When tetragonal Ni3Sn in #139 is calculated with LDA, the volume is 12.1 Å³/atom. When Ni3Sn (Fm-3m) is measured, the volume is 13.37 Å³/atom (diffraction).